Calculated properties

tetragonal Cd1 Hg1 Mg14 O16 (space group P4/mmm, #123); the study of doping limits (r²SCAN, against HSE06's band edges); n-type doping limit below the conduction-band bottom: 2.39 eV; p-type doping limit above the valence-band top: -0.15 eV
Lu2Si2O7 (space group C2/m); PBEsol ΔSCF, scaled to measurement; estimated energy of Ce³⁺'s lowest 4f-5d absorption: 3.54 eV
chalcopyrite MgGeAs2; HSEsol; calculated least direct gap: 1.58 eV; calculated band gap with spin-orbit coupling: 1.51 eV; density: 4.24 g/cm³; energy above competing phases: 12 meV/atom
monoclinic Cd2 Hg2 Te5 Zn1 (space group Cm, #8); r²SCAN+rVV10; volume: 33.3 Å³ per atom
HgMoTe2 (space group R3m); DFT-r2SCAN; volume: 29.2 Å³ per atom
tetragonal Ag1 Pd4 Pt4 (space group I4/mmm, #139); DFT-r2SCAN; net moment: 0.00 μB per atom
(011) orthorhombic Al2 Ba1 Se2 Te2 surface (space group Cccm, #66); r²SCAN+rVV10; ionization potential: 5.94 eV
rhombohedral Cd1 Mg1 O2 (space group R-3m, #166), Mg_{i}; DFT-r2SCAN; voltage for one added Mg atom: -1.55 V; volume that one added Mg atom takes up: 24.3 Å³; change of the cell's net moment with one Mg atom added: 0.00 μB